Computed values

[PW91] Zr3Cl4F2, sheet, +1.5% uniaxial strain in its plane, at right angles to a shortest lattice vector, other dimensions held (remark: doubtful): electron band mass = 1.28 m₀
[PET-MAD-S 1.6 (machine-learned potential)] Li₂BiPF₁₂ [P-1]: incompressibility = 19 GPa
[GLLB-SC] SiPCl [P1]: reciprocal of the direction-averaged inverse hole effective mass = 0.520 m₀
[DFT-PBE] TiNiZn₂ [Fm-3m]: formation enthalpy = -0.22 eV/atom
[DFT-PBEsol] HfSiC₂ [P3m1], [0001] axis strained uniaxially by -1%: unit cell dimension a = 3.366 Å, c-axis lattice parameter = 5.265 Å, theoretical density = 7.413 g/cm³, ⟨dNN⟩ = 1.942 Å, minimum distance from Hf to its nearest neighbors = 2.068 Å, longest Hf–neighbour distance in the first coordination sphere = 2.219 Å
[GLLB-SC] NaLiTaVO₆ [R3], +2.4% (11-20) biaxial strain (remark: doubtful): electron band mass = 2.44 m₀
[DFT (LDA)] ordered Ta₀.₅Nb₀.₅C [P-6m2], -0.8% (0001) biaxial strain: unit cell dimension a = 3.632 Å, c-axis lattice parameter = 4.376 Å, theoretical density = 9.892 g/cm³, ⟨dNN⟩ = 2.097 Å, minimum distance from C to its nearest neighbors = 2.097 Å, longest C–neighbour distance in the first coordination sphere = 2.188 Å
[DFT (LDA)] ZrO₂ [Fm-3m], with the lattice vectors of CeO₂: computed smallest valence-to-conduction band gap at the same k-point = 3.126 eV [experiment: unstrained ZrO2 (monoclinic, P21/c): smallest direct gap 5.3 eV (electron energy loss spectroscopy)]
[revTPSS] TlScZr₂O₆ [Amm2]: computed energy band gap = 3.43 eV
[DFT-PBE] NbMoN₂ [P-3m1]: unit cell dimension a = 2.891 Å, c-axis lattice parameter = 5.755 Å, theoretical density = 8.647 g/cm³, ⟨dNN⟩ = 2.196 Å, minimum distance from Nb to its nearest neighbors = 2.220 Å, longest Nb–neighbour distance in the first coordination sphere = 2.220 Å
[DFT-r2SCAN] B₂NP [C2/m] (remark: doubtful: it includes the strain energy of another functional's geometry): formation enthalpy = -0.33 eV/atom
[AM05] BaSnO3 [Pm-3m], at 8 GPa: lowest zone-centre optic mode frequency (negative when imaginary) = 138.4 cm-1